DFT results

compound & space group & system & method & remark & result & measured \\
\hline
CdHgSeTe & P3m1 & - & SevenNet-0 (machine-learned potential) & - & average volume per atom 33.7 A^3/atom & - \\
monoclinic WNb$_{2}$CN$_{2}$ & No. 6 & - & SCAN & doubtful: it includes the strain energy of another functional's geometry & formation energy from the elements -0.73 eV atom⁻¹ & - \\
rhombohedral InV$_{3}$O$_{6}$ & No. 146 & - & DFT (PBEsol) & - & total magnetic moment per atom 0.60 μ_B/atom & - \\
cubic Zn$_{3}$MgS$_{4}$ & No. 215 & under biaxial strain of -0.5% in the (111) plane & DFT (PBE) & - & cell parameter a 5.496 Å; crystallographic density D$_{x}$ 3.489 g/cm³; mean nearest-neighbour (NN) spacing 2.370 Å; shortest Zn–neighbor distance in the first coordination shell 2.360 Å; longest Zn–neighbour distance in the first coordination sphere 2.366 Å; strain component in the direction normal to (111) 0.337 % & - \\
FeCoPtNi & Pmmm & - & DFT (PBEsol) & - & total magnetic moment per atom 1.41 μ_B/atom & Fe0.25Co0.25Ni0.25Pt0.25 (alloy, Fm-3m): saturation moment per atom = 1.464 μB (magnetization isotherm at 50 K) \\
tetragonal TiZrO$_{4}$ & No. 123 & - & DFT (PBE) & - & formation energy from the elements -3.02 eV atom⁻¹ & TiZrO4 (Pbcn): formation enthalpy = -2024.1 kJ/mol (298 K) \\
Hf3ZrO8 & Pmm2 & - & r2SCAN+rVV10 & doubtful: it includes the strain energy of another functional's geometry & formation energy from the elements -3.81 eV atom⁻¹ & - \\
Ga2SeS & P3m1 & +2% uniaxial strain along [1-100] & PBE+D3(BJ) & - & cell parameter a 3.745 Å; lattice parameter c 31.16 Å; crystallographic density D$_{x}$ 4.451 g/cm³; mean nearest-neighbour (NN) spacing 2.420 Å; shortest Se–neighbor distance in the first coordination shell 2.462 Å; longest Se–neighbour distance in the first coordination sphere 2.475 Å & - \\
monoclinic VTaTiSi$_{6}$ & No. 3 & - & optB86b-vdW & doubtful: it includes the strain energy of another functional's geometry & formation energy from the elements -0.49 eV atom⁻¹ & - \\
TlBi & Pm-3m & at 1 GPa & DFT (PBEsol) & - & average volume per atom 28.7 A^3/atom & - \\
InH2F & P4/mmm & -1% biaxial strain in the (001) plane & DFT (PBEsol) & - & cell parameter a 3.728 Å; lattice parameter c 4.306 Å; crystallographic density D$_{x}$ 3.769 g/cm³; mean nearest-neighbour (NN) spacing 1.936 Å; shortest In–neighbor distance in the first coordination shell 1.864 Å; longest In–neighbour distance in the first coordination sphere 1.864 Å & - \\
AlN & - & - & DFT (PBEsol) & - & arithmetic mean of the Voigt and Reuss shear moduli 119.3 GPa; polycrystalline Young's modulus (Hill) 298.9 GPa; elastic constant C$_{11}$ 379.7 GPa; elastic constant C$_{12}$ 137.2 GPa; elastic constant C$_{13}$ 107.3 GPa & shear modulus = 127 GPa (typical polycrystalline ceramic, density 3.23 g/cm3), Young's modulus = 310 GPa (hexagonal), C11 = 410 GPa (wurtzite, 300 K), C12 = 148.4 GPa (wurtzite), C13 = 100 GPa (wurtzite, 300 K) \\